Simulation summary

| compound | symmetry | case | functional | remark | result | experimental value |
|---|---|---|---|---|---|---|
| Sr2SiS4 | P2_1/m | iodine substituting for sulfur (I_S) (site 2 of 3), on 1 of 16 sublattice sites | DFT (PBEsol) | - | calculated maximum gap around the Fermi energy 1.408 eV; calculated E_LUMO − E_HOMO 0.323 eV | Sr2SiS4 (P21/m): optical gap = 4.35 eV (roughly, the onset of absorption, at an unstated temperature, by diffuse reflectance, on a powder) |
| ZnCdMg2S4 | I-42m | bismuth substituting for cadmium (Bi_Cd), on 1 of 4 sublattice sites | DFT (PBEsol) | doubtful | calculated maximum gap around the Fermi energy 1.228 eV | - |
| Al3InP4 | Cm | - | HSE06 hybrid DFT | - | calculated maximum gap around the Fermi energy 2.406 eV; calculated E_LUMO − E_HOMO 2.406 eV | - |
| Pb4SSe3 | P2_1/m | - | HSE06 hybrid DFT | - | calculated maximum gap around the Fermi energy 0.785 eV; calculated E_LUMO − E_HOMO 0.785 eV | - |
| Hg2MgTe3 | P3m1 | neutral magnesium vacancy (V_Mg) (site 1 of 2), 48 atoms/cell | r2SCAN+D3(BJ) | - | calculated maximum gap around the Fermi energy 0.230 eV; calculated E_LUMO − E_HOMO 0.000 eV | - |
| indium(II) sulfide | Pnnm | carbon substituting for sulfur (C_S), 25% C-doped | HSE06 hybrid DFT | - | calculated maximum gap around the Fermi energy 1.347 eV; calculated E_LUMO − E_HOMO 1.347 eV | undoped InS (orthorhombic, Pnnm): band gap = 1.9 eV |
| Sn2CdPbSe4 | P-1 | neutral copper interstitial (Cu_i), 32 atoms/cell | HSE06 hybrid DFT | - | calculated maximum gap around the Fermi energy 0.667 eV; calculated E_LUMO − E_HOMO 0.000 eV | - |
| SnInBaH | P3m1 | germanium substituting for indium (Ge_In), on 1 of 9 sublattice sites | HSE06 hybrid DFT | - | calculated maximum gap around the Fermi energy 0.232 eV; calculated E_LUMO − E_HOMO 0.000 eV | - |
| Al2GaIn3Sb6 | P2 | thallium substituting for aluminum (Tl_Al), on 1 of 4 sublattice sites | HSE06 hybrid DFT | - | calculated maximum gap around the Fermi energy 0.561 eV; calculated E_LUMO − E_HOMO 0.561 eV | - |
| IrBaNaH6 | F-43m | - | SCAN0 | - | calculated maximum gap around the Fermi energy 5.505 eV; calculated E_LUMO − E_HOMO 5.505 eV | - |
| hafnium germanate | C2/c | neutral germanium-on-hafnium antisite defect (Ge_Hf), 24 atoms/cell | HSE06@PBE | - | calculated maximum gap around the Fermi energy 3.615 eV; calculated E_LUMO − E_HOMO 3.615 eV | - |
| Pb2MgS3 | Immm | neutral sulfur-on-lead antisite defect (S_Pb), 30 atoms/cell | HSE06 hybrid DFT | - | calculated maximum gap around the Fermi energy 1.230 eV; calculated E_LUMO − E_HOMO 0.000 eV | - |
| keatite (silicon(IV) oxide) | - | - | HSE06 hybrid DFT | - | calculated maximum gap around the Fermi energy 7.562 eV; calculated E_LUMO − E_HOMO 7.562 eV | SiO2 (amorphous, fused silica): band gap = 9.0 eV (298 K) |
| Ag3K3Sb2 | R-3m | germanium substituting for antimony (Ge_Sb), on 1 of 8 sublattice sites | DD-RSH-CAM | - | calculated maximum gap around the Fermi energy 1.034 eV; calculated E_LUMO − E_HOMO 0.000 eV; total spin magnetic moment of the cell 1 Bohr magnetons; largest local spin magnetic moment μ_spin 0.274 Bohr magnetons | - |
| ZnSn4MgO6 | - | neutral zinc-on-tin antisite defect (Zn_Sn) (site 2 of 4) in a sheet, 36 atoms/cell | HSE03 | - | calculated maximum gap around the Fermi energy 2.977 eV; calculated E_LUMO − E_HOMO 2.977 eV | - |
| TlSrSCl | R3m | neutral sulfur vacancy (V_S), 28 atoms/cell | HSE06 hybrid DFT | - | calculated maximum gap around the Fermi energy 2.016 eV; calculated E_LUMO − E_HOMO 1.333 eV | - |
| α-aluminum(III) oxide | - | gold substituting for aluminum (Au_Al), on 1 of 16 sublattice sites | PBEsol+SOC | - | calculated maximum gap around the Fermi energy 2.870 eV; calculated E_LUMO − E_HOMO 0.650 eV | undoped Al2O3 (hR10, R-3c): band gap = 8.7 eV (ceramic, >99% purity) |
| Si2CN4 | Aea2 | - | HSE06 hybrid DFT | - | calculated maximum gap around the Fermi energy 5.782 eV; calculated E_LUMO − E_HOMO 5.782 eV | - |
| Zn3HgMgTe5 | Cm | - | DFT (PBEsol) | - | calculated maximum gap around the Fermi energy 0.469 eV; calculated E_LUMO − E_HOMO 0.469 eV | - |
| MoSr3O6 | P2_1/c | selenium substituting for oxygen (Se_O) (site 3 of 3), on 1 of 24 sublattice sites | DD-PBE0 | - | calculated maximum gap around the Fermi energy 3.680 eV; calculated E_LUMO − E_HOMO 3.680 eV | - |
| chalcopyrite-type zinc tin diphosphide | - | palladium substituting for tin (Pd_Sn), on 1 of 8 sublattice sites | r2SCAN meta-GGA | - | calculated maximum gap around the Fermi energy 0.668 eV; calculated E_LUMO − E_HOMO 0.000 eV | undoped ZnSnP2 (chalcopyrite, I-42d): band gap = 1.6 eV (direct, approximate value) |
| ZrLa2SrO6 | R3 | - | GW (G₀W₀@r2SCAN) | - | calculated maximum gap around the Fermi energy 5.767 eV; calculated E_LUMO − E_HOMO 5.767 eV | - |
| Al2GaInN4 | Pm | - | HSE06 hybrid DFT | - | calculated maximum gap around the Fermi energy 2.956 eV; calculated E_LUMO − E_HOMO 2.956 eV | - |
| Al2Ga5InN8 | P3m1 | neutral aluminum self-interstitial (Al_i), 48 atoms/cell | HSE06 hybrid DFT | - | calculated maximum gap around the Fermi energy 1.169 eV; calculated E_LUMO − E_HOMO 0.000 eV | - |
| LuRb3P2O8 | P-3m1 | neutral phosphorus vacancy (V_P), 42 atoms/cell | DFT (PBEsol) | - | calculated maximum gap around the Fermi energy 3.036 eV; calculated E_LUMO − E_HOMO 0.535 eV | - |
| copper(I) tetracyanoborate | P-43m | - | r2SCAN meta-GGA | - | calculated maximum gap around the Fermi energy 3.449 eV; calculated E_LUMO − E_HOMO 3.449 eV | - |
| Ca3SiO | Imma | phosphorus substituting for oxygen (P_O), on 1 of 6 sublattice sites | r2SCAN+D4 | - | calculated maximum gap around the Fermi energy 0.505 eV; calculated E_LUMO − E_HOMO 0.000 eV | undoped Ca3SiO (Imma): band gap = 0.87 eV (powder, diffuse reflectance) |
| AlIn3Sb4 | Amm2 | neutral aluminum-on-indium antisite defect (Al_In) (site 2 of 2), 32 atoms/cell | HSE06 hybrid DFT | - | calculated maximum gap around the Fermi energy 0.727 eV; calculated E_LUMO − E_HOMO 0.727 eV | - |
| H6Cu3ZnO6Cl2 | P-3m1 | neutral hydrogen vacancy (V_H), 36 atoms/cell | HSE06 hybrid DFT | doubtful | calculated maximum gap around the Fermi energy 1.395 eV | - |
| ZnCu2GeTe4 | I-42m | - | HSE06 hybrid DFT | doubtful | calculated maximum gap around the Fermi energy 0.458 eV; calculated E_LUMO − E_HOMO 0.458 eV | - |
| YHOS | P21/m | Zr substituting for Y, 1 in 8 | HSE06 hybrid DFT | - | calculated maximum gap around the Fermi energy 2.431 eV; calculated E_LUMO − E_HOMO 1.026 eV; total spin magnetic moment of the cell 1 Bohr magnetons; largest local spin magnetic moment μ_spin 0.488 Bohr magnetons | - |
| Li3Tl2Br5 | C2/m | - | HSE06 hybrid DFT | - | calculated maximum gap around the Fermi energy 3.959 eV; calculated E_LUMO − E_HOMO 3.959 eV | - |